DFT results

HSEsol run on Dy2O2Se (P-3m1, no. 164) finished: theoretical band gap = 0.00 eV
HSE run on CrPd5Te (P4/mmm, no. 123) finished: largest spin moment on one atom = 3.817 μB
EAM (force field) run on Pd3Pt2Ni3 (R3m, no. 160), pressure: 4 GPa finished: volume = 13.1 Å³ per atom
PET-OMAD-S+D3(BJ) (machine-learned potential) run on delta-gallium selenide (P63mc, no. 186) finished: volume = 22.9 Å³ per atom; vs observed: volume 24.41 Å³/atom (diffraction)